| crystal | space group | system | functional | remark | result | measured |
|---|---|---|---|---|---|---|
| monoclinic GaB3N3P | Cm, No. 8 | - | PBE0@PBE | - | calculated smallest direct gap 3.201 eV | - |
| KCu2TaSe4 | Ama2 | -1% biaxial strain in the (010) plane | DFT (PBEsol) | - | elastic strain energy 1.502 meV atom⁻¹ | - |
| galena (PbS) | - | biaxial ε∥ = +2.25%, (001) plane | MS2 | - | elastic strain energy 11.27 meV atom⁻¹; average in-plane normal stress (+ tensile, − compressive) 3.041 GPa | - |
| rocksalt GeSe | - | - | DFT (PBE) | - | modulus of rigidity (Hill average) 45.20 GPa; Young's modulus E in the Hill approximation 107.6 GPa; second-order elastic constant C11 158.3 GPa; second-order elastic constant C12 7.75 GPa; second-order elastic constant C44 31.70 GPa; polycrystalline Poisson's ratio ν (Hill average) 0.191 | - |
| cubic AuZn intermetallic | Pm-3m, No. 221 | constrained to the CuZn lattice | DFT (PBE) | - | calculated band gap Eg 0.0 eV | unstrained AuZn (CsCl type, Pm-3m): band gap = 0 eV (a metal, no gap) |
| cubic cadmium zinc indium oxide CdZnIn4O8 | F-43m, No. 216 | +1.5% uniaxial deformation along [001], cell otherwise fixed | HSE06@PBE | - | calculated smallest direct gap 2.558 eV | - |
| orthorhombic AgInSTe | I212121, No. 24 | under uniaxial strain of -2.25% in the [010] direction | PBE+D3 | - | elastic strain energy 1.134 meV atom⁻¹; σ_uniaxial (tensile > 0) -0.538 GPa | - |
| ZrSiO4 | F-43m | - | SevenNet-0 (machine-learned potential) | - | atomic volume 24 A^3/atom | ZrSiO4 (I41/amd): volume = 10.95 Å³/atom (diffraction) |
| trigonal ordered Mg0.5Zn0.5O | P3m1, No. 156 | under uniaxial strain of +3% in the [0001] direction | DFT (PBEsol) | - | calculated band gap Eg 1.6 eV | Mg0.5Zn0.5O (alloy): band gap = 4.5 eV (film, metastable solid solution) |
| monoclinic cobalt nickel silicide Co4NiSi10 | C2/m, No. 12 | - | r2SCAN meta-GGA | - | atomic volume 13 A^3/atom | - |
| MnI2 | - | sheet | DFT (PBEsol) | not the ground state | electron affinity (EA) 4.4 eV | - |
| trigonal copper zinc oxide CuZn3O4 | P3m1, No. 156 | - | DFT (PBE) | - | atomic volume 12 A^3/atom | - |